We ran DFT (PBEsol) on GaAl11 (space group Amm2) and found that its lattice parameter a is 9.391 angstrom, its lattice parameter b is 2.853 angstrom and its cell length c is 14.69 angstrom. We ran PBE+D3(BJ) on an As-for-Se substitution (AsSe) (site 1 of 3) in ordered GaTe0.25Se0.75 (space group P3m1) (+2.4% biaxial strain in the (0001) plane, 1/12 doping) and found that its lattice parameter a is 3.949 angstrom, its cell length c is 15.46 angstrom, its average distance from the dopant site to its 3 nearest neighbors is 2.457 angstrom and its ΔV_atom/V_atom is -1.109 %. When an As-for-Ge substitution (AsGe) (next to 4 Ge) in ordered Ge0.625Si0.375 (space group Pmm2) (1/20 substitution) is calculated with DFT (r2SCAN), the lattice parameter a is 3.935 angstrom, the lattice parameter b is 7.901 angstrom, the cell length c is 5.581 angstrom, the average distance from the dopant site to its 4 nearest neighbors is 2.497 angstrom and the ΔV_atom/V_atom is 0.187 %. We ran DFT (PBEsol) on ZrInC2 (space group P2/m) and found that its lattice parameter a is 5.648 angstrom, its lattice parameter b is 3.389 angstrom, its cell length c is 8.246 angstrom, its crystal density is 7.263 g cm⁻³, its average nearest-neighbor distance is 2.323 angstrom and its β (conventional cell) is 91.63 deg. We ran rVV10 on Sc2Ge2Se5 (space group P-3m1) and found that its lattice parameter a is 3.971 angstrom, its cell length c is 16.07 angstrom, its crystal density is 4.768 g cm⁻³, its average nearest-neighbor distance is 2.756 angstrom and its avg. interlayer spacing is 16.07 angstrom. When ordered In0.5Ga0.5P0.75As0.25 (space group R3m) is calculated with DFT (PBEsol), the lattice parameter a is 4.032 angstrom and the cell length c is 39.78 angstrom. We ran DFT (PBEsol) on Si substituting for Ga (site 1 of 3) in Ga3AlAs4 (space group Pm) (1 in 12) and found that its lattice parameter a is 6.598 angstrom, its lattice parameter b is 4.016 angstrom, its cell length c is 6.943 angstrom, its average distance from the dopant site to its 4 nearest neighbors is 2.401 angstrom and its ΔV_atom/V_atom is -0.027 %. When WMoGeSi3 (space group Amm2) is calculated with DFT (PBEsol), the lattice parameter a is 4.566 angstrom, the lattice parameter b is 4.562 angstrom, the cell length c is 7.914 angstrom, the crystal density is 8.797 g cm⁻³, the average nearest-neighbor distance is 2.606 angstrom and the minimum interatomic distance is 2.583 angstrom. When Pt3S2Se4 (space group Cm) is calculated with DFT (LDA), the lattice parameter a is 11.32 angstrom, the lattice parameter b is 3.679 angstrom, the cell length c is 7.901 angstrom, the crystal density is 9.745 g cm⁻³, the average nearest-neighbor distance is 2.437 angstrom and the β (conventional cell) is 92.09 deg. We ran DFT (PBEsol) on a Zn-for-Ga substitution (ZnGa) (site 5 of 5) in ordered GaAs0.8Sb0.2 (space group Cm) (1/15 substitution) (remark: doubtful) and found that its lattice parameter a is 7.030 angstrom. When a vanadium-for-Hf substitution (site 1 of 6) in Hf2CN (space group Pm) (dopant: V, 16.7%) is calculated with DFT (r2SCAN), the lattice parameter a is 5.537 angstrom, the lattice parameter b is 3.214 angstrom, the cell length c is 7.794 angstrom, the average distance from the dopant site to its 6 nearest neighbors is 2.254 angstrom and the ΔV_atom/V_atom is -3.550 %. We ran DFT (PBEsol) on P substituting for Ge (site 1 of 5) in SnGe (space group Cm) (1 in 15) and found that its lattice parameter a is 7.518 angstrom, its lattice parameter b is 4.331 angstrom, its cell length c is 17.86 angstrom, its average distance from the dopant site to its 4 nearest neighbors is 2.495 angstrom and its ΔV_atom/V_atom is -0.038 %. When hexagonal lanthanum(III) chloride is calculated with DFT (PBEsol), the lattice parameter a is 7.436 angstrom, the cell length c is 4.317 angstrom, the crystal density is 3.940 g cm⁻³, the average nearest-neighbor distance is 2.918 angstrom and the minimum interatomic distance is 2.918 angstrom. Measurements on it find a = 7.478, c = 4.375 Å and a density of 3.86 g/cm³ (single crystal). We ran DFT (PBEsol) on ordered Al0.25Ga0.75P (space group P-43m) and found that its lattice parameter a is 5.446 angstrom, its crystal density is 3.702 g cm⁻³, its average nearest-neighbor distance is 2.358 angstrom and its mean P–neighbor distance (4 nearest neighbors) is 2.358 angstrom. When MgGeTi2O6 (space group R3) is calculated with DFT (PBEsol), the lattice parameter a is 5.146 angstrom and the cell length c is 14.22 angstrom. When BeZnSe2 (space group P3m1) is calculated with DFT (PBE), the lattice parameter a is 3.849 angstrom and the cell length c is 6.374 angstrom. When a Bi-for-Te substitution (BiTe) in PbSnSeTe (space group R3m) (1/7 substitution) is calculated with DFT (PBEsol), the lattice parameter a is 4.377 angstrom and the average distance from the dopant site to its 6 nearest neighbors is 3.124 angstrom. When ordered Hf0.25Zr0.5Ti0.25O2 (space group Cmmm) is calculated with DFT (r2SCAN), the lattice parameter a is 6.757 angstrom, the lattice parameter b is 6.790 angstrom, the cell length c is 6.352 angstrom, the crystal density is 6.118 g cm⁻³, the average nearest-neighbor distance is 2.022 angstrom and the minimum interatomic distance is 1.989 angstrom. We ran DFT (PBE) on Mg4TeSe3 (space group R3m) (under -3% of biaxial strain in the (0001) plane (on the ordered crystal's own axes)) and found that its lattice parameter a is 4.197 angstrom and its cell length c is 43.45 angstrom. When a Cu-for-Hg substitution (CuHg) in LiHgP (space group R3m) (+3% biaxial strain in the (111) plane, 1/8 doping) is calculated with DFT (PBE), the lattice parameter a is 4.486 angstrom, the cell length c is 10.28 angstrom, the average distance from the dopant site to its 4 nearest neighbors is 2.509 angstrom and the ΔV_atom/V_atom is -2.068 %. When a (001) film of lanthanum antimonide (around 13 Å in thickness) is calculated with DFT (PBE), the lattice parameter a is 4.627 angstrom, the average nearest-neighbor distance is 3.231 angstrom and the thickness between the outermost atoms is 9.903 angstrom. We ran DFT (PBE) on HfTaN2 (space group P-6m2) and found that its lattice parameter a is 3.043 angstrom, its cell length c is 5.572 angstrom, its crystal density is 14.40 g cm⁻³, its average nearest-neighbor distance is 2.228 angstrom and its minimum interatomic distance is 2.214 angstrom. When a Ge-for-As substitution (GeAs) in ordered AlSb0.5As0.5 (space group P-4m2) (1/8 substitution) is calculated with DFT (PBE), the lattice parameter a is 4.227 angstrom, the cell length c is 6.005 angstrom, the average distance from the dopant site to its 4 nearest neighbors is 2.501 angstrom and the ΔV_atom/V_atom is 0.172 %. When Cd substituting for Al (site 1 of 4) in Al4SeS3 (space group P3m1) (1 in 16) is calculated with PBE+D3(BJ), the lattice parameter a is 3.630 angstrom, the cell length c is 15.63 angstrom, the average distance from the dopant site to its 4 nearest neighbors is 2.538 angstrom and the ΔV_atom/V_atom is 0.098 %. When a Ba-for-Sr substitution (BaSr) in cubic perovskite STO (1/8 substitution) is calculated with DFT (PBE), the lattice parameter a is 3.950 angstrom, the average distance from the dopant site to its 12 nearest neighbors is 2.830 angstrom and the ΔV_atom/V_atom is 0.883 %. When rhombohedral bismuth(III) selenide (space group R-3m) is calculated with PBE+D3(BJ), the lattice parameter a is 4.145 angstrom and the cell length c is 28.42 angstrom. Experimentally, Bi2Se3 (R-3m) has a = 4.138, c = 28.64 Å. When a Cl-for-C substitution (ClC) in TiWC2 (space group R-3m) (1/26 substitution) is calculated with DFT (r2SCAN), the lattice parameter a is 3.085 angstrom, the cell length c is 15.24 angstrom, the average distance from the dopant site to its 6 nearest neighbors is 2.481 angstrom and the ΔV_atom/V_atom is 2.697 %. When K2ClBr (space group R-3m) is calculated with DFT (LDA), the lattice parameter a is 4.402 angstrom, the cell length c is 21.62 angstrom, the crystal density is 2.657 g cm⁻³, the average nearest-neighbor distance is 3.090 angstrom and the minimum interatomic distance is 3.063 angstrom. When PtNiGeSi (space group Pmn21) is calculated with DFT (PBEsol), the lattice parameter a is 3.542 angstrom, the lattice parameter b is 5.425 angstrom, the cell length c is 5.873 angstrom, the crystal density is 10.43 g cm⁻³, the average nearest-neighbor distance is 2.365 angstrom and the minimum interatomic distance is 2.328 angstrom. We ran DFT (r2SCAN) on a vanadium-for-W substitution in TiWAl6 (space group P4/mmm) (1/4 substitution) and found that its lattice parameter a is 3.792 angstrom, its cell length c is 8.406 angstrom, its average distance from the dopant site to its 12 nearest neighbors is 2.762 angstrom and its ΔV_atom/V_atom is -0.185 %. When a Zn-for-Ga substitution (ZnGa) (site 1 of 4) in ordered Ga0.8Al0.2P0.8As0.2 (space group Cm) (1/12 substitution) is calculated with DFT (r2SCAN), the lattice parameter a is 6.721 angstrom, the lattice parameter b is 3.877 angstrom, the cell length c is 16.05 angstrom, the average distance from the dopant site to its 4 nearest neighbors is 2.361 angstrom and the ΔV_atom/V_atom is -0.234 %. When ordered Si0.5Ge0.25Sn0.25 (space group Pmm2) (in-plane biaxial strain of -2.4%, (001)-oriented, i.e. {001} in the tetragonal setting) is calculated with DFT (PBE), the lattice parameter a is 3.997 angstrom, the lattice parameter b is 4.023 angstrom and the cell length c is 5.969 angstrom.